- BaSrTi2O6 [Pmm2], under uniaxial strain of +2.25% in the [100] direction: vdW-DF-cx theoretical energy gap 1.8 eV [experiment: Ba0.5Sr0.5TiO3 (alloy, Pm-3m): optical gap = 3.05 eV (film, spin-coated at 5500 rpm on Si, annealed at 850 C, Tauc plot from reflectance)]
- Sr2ZrSnO6 [I4/m]: DFT-r2SCAN theoretical energy gap 4.8 eV
- PbTiSb2 [R3m], under uniaxial strain of -1.2% in the [0001] direction: DFT-PBE theoretical energy gap 0.0 eV
- W4S5Se3 [Pm], +1% biaxial strain in the (001) plane, other dimensions held: HSE06@PBE theoretical energy gap 1.2 eV
- ordered Ge0.375Si0.625 [Pmm2], +2% biaxial strain parallel to (001): PBE0 (remark: doubtful: the step to a band edge, which was taken from another method's bands, may not hold here) theoretical energy gap 1.3 eV
- Tl2CsScF6 [I4/m], pressurized to 4 GPa: r2SCAN0 theoretical energy gap 6.0 eV
- MgCd3S2Te2 [P3m1], in the MgZn3S2Te2 lattice: PBE0 theoretical energy gap 1.9 eV
- MgZnSc4O8 [F-43m], +2.4% [001] uniaxial strain, lateral dimensions fixed: PBE0 theoretical energy gap 6.0 eV
- Mo3InTe3 [P6_3/m], +3% (0001) biaxial strain, out-of-plane dimension fixed: DFT (LDA) theoretical energy gap 0.0 eV [experiment: unstrained Mo3InTe3 (P63/m): band gap = 0 eV (a metal, no gap)]
- GaAl2PAs2 [P3m1], -3.6% (0001) biaxial strain, out-of-plane dimension fixed: GW (G₀W₀@PBE) theoretical energy gap 1.5 eV
- ferroelectric LiNbO3, initial space group Cc: HSE06@PBE theoretical energy gap 5.5 eV [experiment: band gap = 3.88 eV (UV absorption edge)]
- CsPbI3 [I4/mcm]: HSE06@PBE theoretical energy gap 2.0 eV
- TaVN2 [Amm2]: DFT-PBE theoretical energy gap 0.0 eV
- ThC12 [Fm-3m]: DFT-r2SCAN theoretical energy gap 0.0 eV
- TaFePb2Si2 [C2/m]: DFT-PBE theoretical energy gap 0.0 eV
- HfZr3O8 [Pmm2]: GLLB-SC theoretical energy gap 7.3 eV